Computed values

ReMnO3F2 (Cmcm) was studied in PBE+U, where its ΔH_f equals -2.3 eV/atom. SrBa3Si8 (Cmmm) (-0.8% isotropic strain within the (001) plane) was studied in DFT (PBE), where its calculated band gap equals 0.0 eV. Within PBE+D3, wurtzite GaN (P63mc) is found to have a volume of 12 Å³/atom. In experiments on it, the volume is 11.52 Å³/atom (diffraction). Ni2GeSi (P4/mmm) was studied in LAK (remark: doubtful: it includes the strain energy of another functional's geometry), where its ΔH_f equals 0.0 eV/atom. Cu2NiSn (Fm-3m) was studied in DFT (PBEsol), where its volume equals 13 Å³/atom. Experimentally, it has a volume of 13.26 Å³/atom (diffraction). AgAuMg2 (Fm-3m) was studied in DFT (PBEsol), where its ΔH_f equals -0.4 eV/atom. NaAsNF (R3m) was studied in r2SCAN+D3(BJ) (remark: doubtful: it includes the strain energy of another functional's geometry), where its ΔH_f equals -1.1 eV/atom. Within PET-OMat-S (machine-learned potential), VWC2 (P3m1) is found to have a lowest q = 0 optical phonon frequency ν_opt (minus sign if imaginary) of 37.86 cm⁻¹. AlBN2 (P-6m2) (at 4 GPa) was studied in rVV10, where its cell length a equals 2.864 angstrom, its unit-cell parameter c equals 6.404 angstrom, its density equals 2.402 g/cc, its average nearest-neighbor distance equals 1.653 angstrom, its shortest bond length from Al to its first coordination sphere equals 1.653 angstrom and its longest Al bond length in the first coordination shell equals 1.653 angstrom. NaOH (Pbcm) (+1.5% isotropic strain within the (010) plane) was studied in mBJ, where its calculated smallest valence-to-conduction band gap at the same k-point equals 6.749 eV. Within DFT (PBEsol), Ge3Si5 (Cm) (+1% strain applied along the [100] axis) is found to have a cell length a of 13.05 angstrom, a b lattice parameter of 3.897 angstrom, a unit-cell parameter c of 6.734 angstrom, a density of 3.530 g/cc, an average nearest-neighbor distance of 2.371 angstrom and a shortest bond length from Si to its first coordination sphere of 2.344 angstrom. Within PW91, Ni6HfGe3Si3 (P-6m2) is found to have a density of states N(E) averaged over approximately E_F ± 0.4 eV of 0.547 states/eV per atom. Within AM05, MnSnBa2O6 (P4/mmm) (remark: not the ground state) is found to have a calculated band gap of 0.0 eV. γ′-PdFe3N (biaxially strained by +2.4% in the (001) plane, cell otherwise fixed) was studied in DFT (PBE), where its density of states N(E) averaged over approximately E_F ± 0.2 eV equals 0.858 states/eV per atom, its spin polarisation in the vicinity of the Fermi level equals -73.41 %, its max. atomic spin moment m_s equals 2.717 μB and its mean in-plane normal stress in the tension-positive convention equals 9.244 GPa. Zr2Hf3C5 (R-3m) (+2% strain applied along the [0001] axis) was studied in SCAN, where its density of states N(E) averaged over approximately E_F ± 0.2 eV equals 0.130 states/eV per atom. Within DFT (PBEsol), Mo2TiSi6 (C222) ([010], [001] shear strain component = +3%) is found to have a density of states N(E) averaged over approximately E_F ± 0.2 eV of 0.393 states/eV per atom, a strain energy of 5.501 meV/atom and a shear component of the stress tensor of 4.323 GPa. defect chalcopyrite Ga2CdTe4 (+0.75% strain applied along the [001] axis) was studied in DFT (PBEsol), where its volume equals 31 Å³/atom. Measurements on unstrained Ga2CdTe4 (I-4) find a volume of 31.32 Å³/atom (diffraction). In2SeS (Amm2) was studied in r2SCAN+D3(BJ), where its energy relative to the ordered Pm structure equals 3.193 meV/atom. η-Sn4Au (Ccce) was studied in r2SCAN meta-GGA, where its ΔH_f equals 0.0 eV/atom. When Sn4Au (phase not stated) is measured, the formation enthalpy is -9.25 kcal/mol (298.15 K). rutile (TiO2) was studied in PET-OMat-S (machine-learned potential) (remark: without LO-TO splitting), where its maximum zone-center phonon frequency (no LO-TO splitting) equals 769 cm⁻¹. Measurements on it find a highest zone-centre phonon of 826 cm⁻¹ (rutile, single crystal, B2g mode). Within HSE06 hybrid DFT, wurtzite MgTe (P63mc) is found to have a calculated band gap of 3.3 eV. When it is measured, the band gap is 3.49 eV (β, wurtzite, direct). Within DFT (PBEsol), a nanosheet of Sn3HfSe8 (-1% equibiaxial in-plane strain) (remark: doubtful) is found to have a density of states N(E) averaged over approximately E_F ± 0.2 eV of 0.100 states/eV per atom. Sn4GeSi7 (Cm) was studied in DFT (PBEsol), where its volume equals 25 Å³/atom. Within SevenNet-l3i5 (machine-learned potential), Te2MoO9 (Cmmm) is found to have a lowest q = 0 optical phonon frequency ν_opt (minus sign if imaginary) of -268.2 cm⁻¹.